DFT results

formula	symmetry	case	expt.	method	remark	result
ordered Hf0.5Zr0.5S2	-	two-dimensional (2D) nanosheet, under an in-plane biaxial strain of +0.75%	-	HSE06	-	calculated smallest direct gap 2.063 eV
Nb2Pt3SSe9	P3m1	constrained to the V2Pt3SSe9 lattice	-	rVV10	-	density of states within about 0.4 eV of the Fermi level 0.422 states/eV per atom
ordered Cs0.5Li0.5Ta0.5Nb0.5O3	R3m	-	-	r2SCAN	-	formation energy -2.64 eV per atom
calcite-type ScBO3	R-3c	+2.4% shear strain between [0001] and [1-100]	-	PBEsol	doubtful	hole mass (harmonic mean over directions) 1.649 m_e
MoSbF	P-6m2	-	-	rev-vdW-DF2	-	lattice constant a 3.141 Å; lattice constant c 13.04 Å; density 7.055 g/cm³; mean distance to the nearest neighbour 2.536 Å
intermetallic NiPd2Zn	P4/mmm	-	-	revPBE	doubtful	largest spin moment on one atom 0.645 μB
Zr3SnO8 (zirconium tin oxide)	I-42m	-	-	PBE	-	calculated smallest direct gap 3.703 eV
ordered W0.75Mo0.25O3	I4mm	+2% uniaxial deformation along [110]	-	PBE	doubtful: the gap is so narrow that the bands may be inverted	mean electron effective mass 0.23 electron masses
ZrSiO4	F-43m	-	-	PBE	-	highest zone-centre vibration of the computed cell 1094 cm⁻¹
SnF2Br2	Cmmm	ε_biax = -2.4% in the (010) plane	-	rVV10	-	mean electron effective mass 0.32 electron masses
rock-salt AgCl	-	-	smallest direct gap = 5.15 eV (single crystal, direct transition at zone centre)	PBEsol	-	calculated smallest direct gap 3.231 eV
CaSe (calcium selenide)	Fm-3m	constrained to the CaS lattice	unstrained CaSe (NaCl type, Fm-3m): band gap = 3.85 eV (single crystal, 2 K, indirect, X conduction band to Γ valence band)	GW (G₀W₀@PBE)	-	calculated band gap 3.41 eV
Mg2ZnO3 (magnesium zinc oxide)	C2/m	-3% biaxial strain parallel to (001), zero out-of-plane strain	-	PBEsol	-	calculated smallest direct gap 3.872 eV
Pb2BiNbO6 (lead bismuth niobium oxide)	P4/mmm	at 6 gigapascals	-	revTPSS	-	density of states within about 0.2 eV of the Fermi level 0.216 states/eV per atom
AgCuIn2Se2S2	P-4	+1.6% biaxial strain parallel to (100), zero out-of-plane strain	-	PBE	-	mean distance to the nearest neighbour 2.486 Å; shortest distance from Se to its first shell of neighbours 2.508 Å; longest distance from Se to its first shell of neighbours 2.676 Å
ordered Ba0.5Sr0.5Hf0.5Ti0.5O3	Cm	+2% uniaxial deformation along [001]	-	PBE	doubtful: the reference from which the result counts may be unsound	energy relative to the unstrained cell 3.429 meV/atom
TaS2 (tantalum sulfide)	-	two-dimensional (2D) nanosheet	-	CHGNet 0.3.0 (machine-learned potential)	without LO-TO splitting	highest zone-center phonon frequency 336 cm⁻¹
Ni	Fm-3m	-	ordered moment = 0.62 μB (for Ni, neutron scattering), shear modulus = 80 GPa, Young's modulus = 210 GPa (approximate)	LDA	-	density of states within about 0.2 eV of the Fermi level 1.625 states/eV per atom; mean Fermi velocity 2.909 10⁵ m/s; spin polarisation near the Fermi level -79.30 %; largest spin moment on one atom 0.639 μB; shear modulus (Hill average) 108.1 GPa; Young's modulus (Hill average) 283.7 GPa
Cu2HgTiTe4	I-42m	-	-	r2SCAN	-	density 6.349 g/cm³; mean distance to the nearest neighbour 2.624 Å; lattice constant a 6.153 Å; lattice constant c 12.24 Å; mean distance from the Ti site to its 4 nearest neighbours 2.638 Å
MnSb2F12	-	two-dimensional (2D) nanosheet, +1.5% in-plane uniaxial strain perpendicular to the shortest lattice vector, other dimensions fixed	-	PBEsol	-	net magnetic moment 0.33 μB per atom
ScZnInO4 (scandium zinc indium oxide)	R3m	-	-	PBE	-	hole mass (harmonic mean over directions) 2.275 m_e; shear modulus (Hill average) 44.51 GPa; Young's modulus (Hill average) 120.9 GPa; elastic constant C11 219.7 GPa; elastic constant C12 144.1 GPa
TlYTe2 (thallium yttrium telluride)	I4/mcm	-	-	PBEsol	-	formation energy -0.82 eV per atom
gray Se	-	-	bulk modulus = 8.3 GPa (298 K)	PET-MAD-S 1.6+D3(BJ) (machine-learned potential)	-	bulk modulus 13 GPa
NbW2S3Se3	-	two-dimensional (2D) nanosheet	-	PET-OMat-S (machine-learned potential)	-	formation energy -0.79 eV per atom